First-principles data

Q: What does LDA give for a 2D sheet of α-SnSe [Pnma] (3L)?
A: The ionisation energy is 4.72 eV.
As measured, SnSe (orthorhombic (GeS-type, Pnma)) has an ionisation energy of 4.92 eV ((100) face, XPS secondary cut-off).

Task: estimate the PBE result for Ru2CuAg [P2/m].
Answer: atomic volume 14.4 Å3/atom

Q: What does PBE give for a (010)-oriented WMo2Si6 surface [Immm] (7.8 Å thin film)?
A: The work function φ is 4.57 eV.

Q: What does revPBE+D3(BJ) give for the (100) surface of Ga2PAs [Pmn21] (4.0 Å film)?
A: The surface energy γ is 0.83 J/m^2.

Q: What does GFN1-xTB (tight binding) give for ordered Hf0.25Ti0.75N [Cmmm]?
A: The atomic volume is 9.4 Å3/atom.

Q: What does PBE give for a (001)-oriented α-PbF2 surface [Pnma] (11.7 Å thin film)?
A: The surface energy γ is 0.16 J/m^2.

Q: What does PBEsol give for Bi replacing Te (BiTe) (site 2 of 4) in Sb2Te3 [Immm] (with 16.7% bismuth)?
A: The unit-cell edge length a is 4.340 Å, the length of lattice vector b is 6.288 Å, the average nearest-neighbor distance at the 6-coordinate dopant site is 3.142 Å and the change in average atomic volume is 0.914 %.

Task: estimate the PBE result for CsKAgSbCl6 [F-43m].
Answer: atomic volume 31.2 Å3/atom

Task: estimate the SevenNet-0+D3(BJ) (machine-learned potential) result for bridgmanite (MgSiO3) [Pnma].
Answer: formation energy -2.77 eV per atom
In experiments on it, the formation enthalpy is -1445.1 kJ/mol (perovskite, 298.15 K).

Task: estimate the PBEsol result for a (010)-oriented CrPd3Co2O6 surface [C2/m] (4.3 Å thin film) (remark: doubtful).
Answer: near-Fermi-level density of states (DOS, window half-width ≈ 0.2 eV) 0.724 states/eV per atom

Q: What does PBEsol give for TiSn2SiO8 [P3m1]?
A: The formation energy is -2.10 eV per atom.

Q: What does RPBE give for a neutral Al vacancy defect (VAl) (next to 2 Co) in LaCoAl4 [Pmma] (24-site supercell)?
A: The near-Fermi-level density of states (DOS, window half-width ≈ 0.4 eV) is 0.389 states/eV per atom.